Simulation summary

compound & symmetry & case & experiment & theory & remark & result \\
\hline
Pb₄GeSTe₄ & #107 & - & - & HISS & - & computed E_gap 1.05 eV \\
Cr₄Co₈Sn₃Si & #166 & - & - & SevenNet-l3i5 (machine-learned potential) & without LO-TO splitting & highest phonon wavenumber at q = 0 (without LO–TO splitting) 343 cm⁻¹ \\
Ge₂Sn₂Se₃Te & #38 & - & - & rVV10 & - & atomic volume 27.7 Å³/atom \\
C14H12Cl6Si2 & P-1 & at 0.5 GPa & - & HSE06+D3 & doubtful & electron band mass 2.10 m_0 \\
C4H10 & P21/c & -3.6% biaxial strain in the (001) plane & - & SCAN0 & - & computed E_gap 9.48 eV \\
Pt₄Au₃ & #146 & cell parameters taken from Pt₄Cu₃ & - & GGA-PBEsol & - & computed E_gap 0.00 eV \\
Ag₂CdSnSe₄ & #40 & - & Ag2CdSnSe4 (orthorhombic, Cmc21): formation enthalpy -300.8 kJ/mol (298 K, EMF) & PET-OMat-S (machine-learned potential) & - & formation energy -0.28 eV per atom \\
Pb₃GeO₈ & #3 & -4.5% (001) biaxial strain & - & r²SCAN & - & ⟨σ∥⟩ (tension positive) -12.28 GPa \\
BiNbO₄ (bismuth orthoniobate) & #15 & +1.5% (010) biaxial strain & BiNbO4 (Pnna): optical gap 3.08 eV (at an unstated temperature, by diffuse reflectance, on a polycrystal) & HSE06 & - & computed E_gap 3.86 eV \\
UPt₂Sn & #194 & +0.8% (0001) biaxial strain & - & BEEF-vdW & doubtful & total energy per atom referenced to zero strain 0.791 meV/atom; ⟨σ∥⟩ (tension positive) 0.843 GPa \\
Ca₈InN₄ & #166 & - & - & r²SCAN & - & formation energy -0.80 eV per atom \\
InB2As3 & P63mc & - & - & HSE06 & - & computed E_gap 0.00 eV \\
Mg₂Ta₂O₇ & #12 & - & - & HSE06 & - & computed smallest direct gap 5.717 eV; hole conductivity effective mass (directional harmonic mean) 1.530 m_0 \\
C₁₁H₁₂FIN₄O₃ & #1 & - & volume 10.30 Å³/atom (293 K, diffraction) & r2SCAN+D3(BJ) & - & atomic volume 9.9 Å³/atom \\
Rh₅Pd & #164 & - & - & MACE-MPA-0 (machine-learned potential) & - & atomic volume 14.3 Å³/atom \\
Rb₂Ag₂HfS₄ & #21 & - & - & HSE06 & - & computed smallest direct gap 3.444 eV; hole conductivity effective mass (directional harmonic mean) 0.820 m_0 \\